Calculated properties

B1 BaO was studied in optB88-vdW, where its enthalpy of formation equals -2.84 eV per atom. When BaO (Fm-3m) is measured, the formation enthalpy is -553.5 kJ/mol (NaCl type, 298 K).

Within PBEsol, K2EuSiSe5 [P21/c] is found to have a mean atomic volume of 27.4 A^3/atom. Measurements on it find a volume of 28.44 Å³/atom (171 K, diffraction).